First-principles data

According to LDA, MoZrHfSi2 (Cmmm, no. 65) has a formation energy from the elements of -0.85 eV per atom. According to HSE, HgCd5S3Se3 (Cm, no. 8) has a theoretical widest DOS gap near the Fermi level EF of 1.422 eV and a theoretical energy separation between the highest filled and lowest empty states of 1.422 eV. At the PET-OMat-S (machine-learned potential) level, the Hg2CdSe2Te (100) surface (Cmc2_1, no. 36) (19.8-Å-thick slab) shows a surface energy of 0.09 J/m². At the r2SCAN+SOC level, SnAlZn2Ba (I4mm, no. 107) shows a near-Fermi-level density of states (DOS, window half-width ≈ 0.4 eV) of 0.322 states/eV per atom. At the rVV10 level, ordered In0.5Ga0.5S0.5Se0.5 (P3m1, no. 156) (remark: doubtful: the gap is so narrow that the bands may be inverted) shows a directionally averaged hole effective mass (harmonic mean) of 0.236 m0. At the HSE level, AlZnCa (C2/m, no. 12) shows a near-Fermi-level density of states (DOS, window half-width ≈ 0.4 eV) of 0.386 states/eV per atom. At the GGA-PBEsol level, AgInTeSe (P21) shows a formation energy from the elements of -0.25 eV per atom. At the GGA-PBEsol level, V3C (Cmcm) shows a near-Fermi-level density of states (DOS, window half-width ≈ 0.4 eV) of 0.576 states/eV per atom. At the PET-OMat-S+D3(BJ) (machine-learned potential) level, Bi6Se2S4Te3 (Cm, no. 8) shows a VRH shear modulus G of 14.30 GPa, a Hill-averaged Young's modulus of 36.53 GPa, a maximum zone-centre vibrational frequency of the computational cell of 219.8 cm⁻¹, a Bi2Se2Te–Bi2S2Te mixing energy (R-3m endmembers as reference) of -0.613 meV/atom and a Poisson's ratio (Voigt–Reuss–Hill average) of 0.277. At the r²SCAN level, BiY3O4Se2 (Amm2, no. 38) shows a directionally averaged hole effective mass (harmonic mean) of 0.683 m0 and a Bi2O2Se–Y2O2Se mixing energy (I4/mmm endmembers as reference) of 3.433 meV/atom. According to r²SCAN, LaScNi2Ga2 (P-3m1) has a near-Fermi-level density of states (DOS, window half-width ≈ 0.4 eV) of 0.759 states/eV per atom. According to LDA, the neutral Sr vacancy in Y2Mg9Sr (R-3m, no. 166) (48 atoms per supercell, pure elements as reference) (remark: doubtful: it includes the strain energy of another functional's geometry) has a formation enthalpy of 2.58 eV. At the r²SCAN level, the SnAuCu (110) surface (F-43m, no. 216) (8.6-Å-thick slab) (remark: doubtful) shows a vacuum work function of 4.56 eV. At the SCAN level, the neutral Ge vacancy (7-fold site) in Ru3Ge7 (Im-3m, no. 229) (40 atoms/cell) shows a near-Fermi-level density of states (DOS, window half-width ≈ 0.4 eV) of 0.381 states/eV per atom. According to r²SCAN, the (001) surface of YAgSi (Pnma) (11.9 Å film) has a surface energy of 1.60 J/m². At the PBEsol+D3(BJ) level, a (010) film of AlAg5La6 (slab thickness ca. 8 Å, Miller indices {110} in the underlying cubic lattice, Au substitution at the outermost Ag positions) shows a vacuum work function of 3.00 eV. According to PET-OMat-S (machine-learned potential), As incorporated on the S sublattice in Cu3CsS2 (P-3m1, no. 164) (1 out of 12) has a substitutional energy of 1.92 eV. At the GGA-PBEsol level, a neutral Sr vacancy in SrZnSi (P63/mmc) (24-atom cell, from the pure elements) shows a formation enthalpy of 3.54 eV. As measured, bulk TaGaO4 (P2/c) has a band gap of 4.61 eV (powder, diffuse reflectance). According to SOGGA, the wolframite-type TaGaO4 (010) surface (P2/c, no. 13) (16.7-Å-thick slab) has a theoretical electronic band gap of 3.25 eV. According to r²SCAN, the (100) surface of AgCu3 (P4/nmm) (5.5 Å film) has a near-Fermi-level density of states (DOS, window half-width ≈ 0.2 eV) of 0.320 states/eV per atom. According to GGA-PBEsol, Au incorporated on the Cu sublattice (site 3 of 4) in Cu9PdRh2 (P4/mmm, no. 123) (1 out of 36) has a substitutional energy of 0.17 eV. According to r2SCAN+rVV10, neutral antisite Ca on the Sr sublattice (site 1 of 2) in ordered Ba0.25Sr0.5Ca0.25Se (P2/m, no. 10) (32 atoms per supercell, pure elements as reference) (remark: doubtful: it includes the strain energy of another functional's geometry) has a formation enthalpy of 0.41 eV. According to r2SCAN+SOC, Al2ZnPt3Zr3 (Amm2, no. 38) has a near-Fermi-level density of states (DOS, window half-width ≈ 0.2 eV) of 0.478 states/eV per atom. According to HSE, Y substituting for V in Ba3V2O8 (R-3m) (1 in 4) has a c-axis lattice parameter of 21.23 Å, a mean dopant-site bond length (CN = 4) of 2.142 Å and a lattice volume change on a per-atom basis of 4.236 %. According to HSE12s, MgAg2SnTeSe3 (Cm) has a theoretical electronic band gap of 0.97 eV. According to PBEsol+DMFT, hcp Fe (P6_3/mmc, no. 194) has a largest long-lived d-shell local moment in the paramagnetic state of 0.307 Bohr magnetons and a largest equal-time local magnetic moment of any d shell of 1.848 Bohr magnetons. According to r²SCAN, NbVO4 (Pmma, no. 51) has a near-Fermi-level density of states (DOS, window half-width ≈ 0.4 eV) of 0.340 states/eV per atom, a spin polarisation in the vicinity of the Fermi level of 64.23 % and a largest local magnetic moment (spin contribution) of 1.248 Bohr magnetons. At the PBEsol+D3 level, CsLiCdTe2 (I-4m2) shows a mean atomic volume of 31.9 A^3/atom. According to r2SCAN+D3(BJ), neutral interstitial Sb in SbSI (C2/m, no. 12) (36 atoms/cell) has a displacement d_max of the most displaced host atom of 0.828 Å. At the GGA-PBEsol level, Ba substituting for Sr in SrIrIn2 (Cmcm) (1 in 8) shows a near-Fermi-level density of states (DOS, window half-width ≈ 0.4 eV) of 0.481 states/eV per atom. According to r²SCAN, NbZr3C2N2 (P-6m2, no. 187) has a formation energy from the elements of -1.33 eV per atom. According to r2SCAN+rVV10, Fe2Te (P-3m1, no. 164) (remark: doubtful) has a B0 of 41 GPa.